We ran DFT-PBEsol on trigonal AlBP2 (space group P3m1) (uniaxial strain ε = +2% along [11-20]) and found that its mean atomic volume is 16 Å3/atom.
We ran r2SCAN-L on MnFe (space group Pmmn) and found that its mean atomic volume is 10 Å3/atom.
When trigonal CdMgSSe (space group P3m1) is calculated with MS-B86bl, the mean atomic volume is 26 Å3/atom.
When rhombohedral Ag8SF6 (space group R-3) (ε_biax = +0.5% in the (10-10) plane) is calculated with r2SCANh+SOC, the mean atomic volume is 16 Å3/atom.
We ran hybrid DFT (HSE06) on tetragonal Zr4TiZn (space group P4/mmm) and found that its mean atomic volume is 21 Å3/atom.
When Ag2WS4 (space group I-42m) is calculated with DFT (LDA), the mean atomic volume is 22 Å3/atom.
We ran SevenNet-0 (machine-learned potential) on VW3 (space group Immm) and found that its mean atomic volume is 16 Å3/atom.
When monoclinic Sr2ZnCdO2Te2 (space group Cm) is calculated with DFT-PBEsol, the mean atomic volume is 24 Å3/atom.
We ran DFT (r2SCAN) on monoclinic Cs2SrMg2S4 (space group C2/m) (ε_biax = +1.6% in the (001) plane) and found that its mean atomic volume is 31 Å3/atom.
When monoclinic Ag2In2Se3S (space group Pm) is calculated with HISS, the mean atomic volume is 27 Å3/atom.
Experiment gives Cu2ZnSnS4 (I-4) a volume of 20.02 Å³/atom (293 K, diffraction). We ran hybrid DFT (HSE06) on primitive-mixed CuAu CZTS and found that its mean atomic volume is 20 Å3/atom.
We ran TM on C11b Cr2Al (space group I4/mmm) (ε_biax = +0.8% in the (110) plane) and found that its mean atomic volume is 12 Å3/atom.